Computed values

compound, symmetry, system, functional, remark, result, measured
Pt3Ag, "Cmmm, no. 65", -, PET-OMat-S (machine-learned potential), -, lowest zone-centre optic mode frequency (negative when imaginary) 74.80 1/cm, -
In4Al4PAs7, "R3m, no. 160", -, HSE06, -, effective mass of electrons 0.09 m_0, -
CdInSbSe, "R3m, no. 160", -, PBEsol, -, ΔHf -0.29 eV per atom, -
MoRh2, "Immm, no. 71", -, r²SCAN, -, ΔHf -0.18 eV per atom, -
scandium orthoaluminate, "R3c, no. 161", -, PBEsol, -, mh* (harmonic average over directions) 1.096 m_0; Voigt–Reuss–Hill shear modulus 103.3 GPa; E_Hill 262.4 GPa; elastic modulus C11 382.5 GPa; elastic modulus C12 177.3 GPa; elastic modulus C13 99.27 GPa, "ScAlO3 (perovskite, Pnma): shear modulus = 140 GPa (isotropic aggregate)"
ZrNb2Se4Te2, "P3m1, no. 156", -, optB88-vdW, -, ΔHf -0.88 eV per atom, -
In2B4As3N3, "P3m1, no. 156", -, LDA, -, ΔHf -0.28 eV per atom, -
Cu2Ga2SeSTe2, "C2, no. 5", -, SCAN, doubtful: it includes the strain energy of another functional's geometry, CuGaSTe–CuGaSeTe mixing energy (I212121 endmembers as reference) -1.687 meV per atom, -
ordered Mg0.5Hg0.5Se, "I-42d, no. 122", -, HSE06, -, mean atomic volume 27.8 A^3/atom, -
Cu2InGaTe4, I-42m, +0.5% biaxial strain in the (001) plane, LDA, -, mean atomic volume 28.1 A^3/atom, -
Au2GaSb, "R3m, no. 160", -, PBEsol, -, mean atomic volume 20.9 A^3/atom, -
Hf2TiS2Se4, "P3m1, no. 156", -4.5% (0001) biaxial strain, rVV10, without LO-TO splitting, highest-frequency Γ mode without LO–TO splitting 335 1/cm, -
MgHfIrZn, F-43m, on the lattice of MgTiIrZn, optPBE-vdW, without LO-TO splitting, highest-frequency Γ mode without LO–TO splitting 310 1/cm, -
Mg2Sn2P3Sb, "C2, no. 5", -, HSE06, -, ΔHf -0.32 eV per atom, -
MnSiO3, R-3, -, PET-OMat-S (machine-learned potential), without LO-TO splitting, highest-frequency Γ mode without LO–TO splitting 749 1/cm, -
dithallium triselenide, "C2/c, no. 15", -, PET-MAD-S 1.6 (machine-learned potential), -, mean atomic volume 28.6 A^3/atom, -
ordered Si0.5Ge0.5, "Fmmm, no. 69", -, M06-SX, -, calculated minimum vertical band gap 0.535 eV, -
YHfIrZn, "F-43m, no. 216", -, PBEsol+SOC, -, density of states N(E) averaged over approximately EF ± 0.2 eV 0.580 states/eV per atom; average Fermi velocity 3.322 10⁵ m/s, -
Rb2PdTe2, "Immm, no. 71", -, LDA, doubtful: it includes the strain energy of another functional's geometry, ΔHf -0.79 eV per atom, -
RbO2Cl, "Cmcm, no. 63", -1% (001) biaxial strain, LDA, -, mean atomic volume 18.0 A^3/atom, -
MgZr3Au2NiAl2, "Amm2, no. 38", -, PBEsol, -, density of states N(E) averaged over approximately EF ± 0.2 eV 0.654 states/eV per atom; Voigt–Reuss–Hill shear modulus 56.08 GPa; E_Hill 147.5 GPa; polycrystalline Poisson's ratio ν (Hill average) 0.315; longitudinal acoustic velocity (polycrystalline average) 4.983 km/s; vt (polycrystal) 2.591 km/s, -
HfAuAg, "I4mm, no. 107", -, AM05, -, mean atomic volume 17.8 A^3/atom, -
La2Rh4NiPdB2, "I4/mmm, no. 139", -, HISS, without LO-TO splitting, highest-frequency Γ mode without LO–TO splitting 586 1/cm, -
In2GaBi3, "I-4m2, no. 119", -, PBEsol+D3(BJ), -, density of states N(E) averaged over approximately EF ± 0.2 eV 0.123 states/eV per atom, -
Ta3Cu2, "I4/mmm, no. 139", -, PBEsol, -, bulk elastic modulus 197 GPa, -
Pd3InCu2, "P-3m1, no. 164", -, HSEsol+SOC, -, density of states N(E) averaged over approximately EF ± 0.2 eV 0.313 states/eV per atom, -
ScIrCoO6, P312, on the lattice of LaIrCoO6, HSE06, -, net spin moment 0.33 μ_B/atom, -
CaCo2BP, I4mm, -, LDA, -, mean atomic volume 12.5 A^3/atom, -
CuScS2, I-42d, -, HSE12s, -, calculated minimum vertical band gap 2.735 eV, CuScS2 (P3m1): smallest direct gap = 2.3 eV (optical absorption)
K2AgCuTe2, "P-6m2, no. 187", -, PBEsol, -, elastic-constant Debye temperature TD 205.7 K, -
HfMoS3Te, P3m1, at 2 GPa, r2SCAN+D3(BJ), -, lowest zone-centre optic mode frequency (negative when imaginary) 28.13 1/cm, -
scheelite-type LuVO4, I41/a, -, BEEF-vdW, -, calculated minimum vertical band gap 2.479 eV, LuVO4 (I41/amd): band gap = 3.8 eV (single crystal)